We ran DFT (PBEsol) on HfZr3O8 (C2/m) (-4.5% uniaxial strain along [010]) and found that its longest distance from O to its first shell of neighbours is 2.112 Å and its mean transverse strain is 1.533 %.

We ran DFT (PBEsol) on Cd1 Mg1 S2 (R3m, No. 160) (remark: without LO-TO splitting) and found that its top optical phonon is 335 cm⁻¹.

We ran DFT-LDA on rock-salt VC (Fm-3m) and found that its bulk modulus is 339 GPa.

When O8 Ta1 V3 (Pmmm, No. 47) is calculated with PET-OMat-S (machine-learned potential) (remark: without LO-TO splitting), the top optical phonon is 832 cm⁻¹.

We ran DFT (PBE) on an ultrathin sheet of As1 I3 and found that its electron affinity is 4.0 eV.

We ran PET-OMAD-S (machine-learned potential) on Li1 Na1 Nb2 O6 (R3, No. 146) (+0.5% (10-10) biaxial strain) and found that its volume is 11 Å³ per atom.

When Ge3 Pt7 Si5 Ti1 (Pm, No. 6) is calculated with PET-OMat-S (machine-learned potential), the lowest optical phonon at the zone centre (negative if imaginary) is 29.89 cm⁻¹.

When F8 Li1 Mn2 Y1 (I422, No. 97) is calculated with PBE+U, the energy of formation is -3.5 eV per atom.

When Au1 In1 O1 (Cmme, No. 67) is calculated with DFT (PBE), the density of states within about 0.2 eV of the Fermi level is 0.068 states/eV per atom.

When rock-salt MgS (Fm-3m) is calculated with DFT (PBEsol) (remark: without LO-TO splitting), the top optical phonon is 244 cm⁻¹. As measured, MgS (Fm-3m) has a highest zone-centre phonon of 240 cm⁻¹ (infrared spectroscopy).

When an ultrathin sheet of Sb1 Se4 V1 is calculated with DFT-LDA, the density of states within about 0.2 eV of the Fermi level is 0.487 states/eV per atom and the largest spin moment on one atom is 0.000 μB.

When Al1 C1 Mn3 (Pm-3m, No. 221) (external pressure of 2.5 GPa) is calculated with RPBE, the density of states within about 0.2 eV of the Fermi level is 0.803 states/eV per atom, the spin polarisation near the Fermi level is -41.34 % and the largest spin moment on one atom is 1.406 μB. Experiment gives Al1 C1 Mn3 (perovskite type, Pm-3m) at ambient pressure an ordered moment of 1.25 μB (for Mn).

When MnP-type PdGe (Pnma, No. 62) is calculated with DFT (PBE), the volume is 17 Å³ per atom. As measured, it has a volume of 15.75 Å³/atom (diffraction).

When V3Mn9O16 (C2) is calculated with PBE+U, the largest spin moment on one atom is 4.560 μB.

When Al2 Ga3 In1 N6 (Cm, No. 8) (-2% uniaxial strain parallel to [100]) is calculated with DFT (PBEsol), the lattice constant a is 11.64 Å, the lattice constant b is 3.220 Å, the lattice constant c is 7.684 Å, the density is 5.517 g/cm³, the mean distance to the nearest neighbour is 1.922 Å and the shortest distance from In to its first shell of neighbours is 2.075 Å.

We ran r2SCAN meta-GGA on Cd6 S1 Se1 Te4 (C222, No. 21) and found that its density is 5.541 g/cm³, its mean distance to the nearest neighbour is 2.716 Å, its lattice constant a is 6.394 Å, its lattice constant b is 19.00 Å, its lattice constant c is 6.393 Å and its mean distance from the Cd site to its 4 nearest neighbours is 2.763 Å.